First-principles data

Crystal; Symmetry; Case; Theory; Remark; Result; observed
rhombohedral HfSiC₂; No. 160; -; GGA-PBEsol; -; mean atomic volume 13.0 A^3/atom; -
Cr6ZnGeC2; P4/mmm; -; LDA; -; "N(E) within ~0.2 eV of EF 0.998 states/eV per atom; Voigt–Reuss–Hill shear modulus 105.6 GPa; aggregate Young's modulus Y (VRH) 279.4 GPa; C11 528.0 GPa; C12 127.1 GPa; C13 131.5 GPa"; -
trigonal Cd₂Zn₂S₃Se; No. 156; -; SCAN; -; mean atomic volume 23.0 A^3/atom; -
W4MoN5; P-6m2; -1.6% biaxial strain in the (0001) plane; PET-MAD-S 1.6 (machine-learned potential); -; "E(ε) − E(0) 9.782 meV/atom; average in-plane normal stress (+ tensile, − compressive) -10.28 GPa"; -
tetragonal ordered Hf₀.₅Ti₀.₅O₂; No. 115; -; SCAN; -; mean atomic volume 10.3 A^3/atom; -
monoclinic AuFeZr₂F₁₁; No. 12; -; PBE+U; -; mean atomic volume 15.8 A^3/atom; -
orthorhombic Sn₂WMoS₈; No. 25; +1.5% axial strain in the [100] direction; PBE+D3(BJ); -; "a-axis length 3.417 Å; b lattice parameter 10.61 Å; c-axis length 6.531 Å; density 5.427 g cm⁻³; mean nearest-neighbor separation 2.436 Å; shortest Mo–neighbor distance in the first coordination shell 2.354 Å"; -
rhombohedral iron platinum; No. 166; -; GGA-PBE; -; "N(E) within ~0.2 eV of EF 0.746 states/eV per atom; mean Fermi speed 4.529 10⁵ m/s; electron spin polarization in an energy window around EF -50.16 %; maximum local spin moment 2.841 μB"; FePt (chemically ordered): ordered moment 2.8 μB (for Fe, neutron diffraction)
VSSe; P-6m2; -; PBE+D3(BJ); -; "a-axis length 3.216 Å; c-axis length 11.90 Å; density 5.049 g cm⁻³; mean nearest-neighbor separation 2.413 Å; shortest S–neighbor distance in the first coordination shell 2.363 Å; d_max from S to its first coordination shell 2.363 Å"; -
cubic perovskite potassium manganese trifluoride; No. 221; -; r²SCAN; not the ground state; "Voigt–Reuss–Hill shear modulus 32.19 GPa; aggregate Young's modulus Y (VRH) 84.41 GPa; C11 136.9 GPa; C12 43.37 GPa; C44 24.97 GPa; maximum local spin moment 4.623 μB"; shear modulus 32.5 GPa (VRH average of elastic constants of Aleksandrov et al.), C11 115.3 GPa (perovskite, 293 K, sound velocity), C12 40.5 GPa (perovskite, single crystal, 298 K, Brillouin light scattering), C44 25.6 GPa (perovskite, single crystal, 298 K, Brillouin light scattering), ordered moment 5.1 μB (perovskite, for Mn, neutron diffraction)
sillimanite (Al₂SiO₅); No. 62; +1.6% equibiaxial strain in (100), other strain components zero; r²SCAN; -; electron effective mass 0.42 m0; -
rhombohedral ordered AuCl₀.₅I₀.₅; No. 166; -; LDA; -; "N(E) within ~0.2 eV of EF 0.397 states/eV per atom; mean Fermi speed 4.577 10⁵ m/s"; -
CuGaSSe; Cc; -; GGA-PBE; -; compression modulus 67 GPa; -
rhombohedral Fe₂PI; No. 166; -; AM05; -; net spin moment 0.49 Bohr magnetons per atom; -
SnS; P63mc; on the lattice of PbS; r2SCAN+rVV10; -; softest optical mode frequency at q = 0 (negative if unstable) 38.26 1/cm; -
rhombohedral aluminium oxide; No. 160; uniaxial [112̄0] strain of +1.5%, laterally clamped; GGA-PBE; -; uniaxial stress σ (positive in tension) 5.303 GPa; -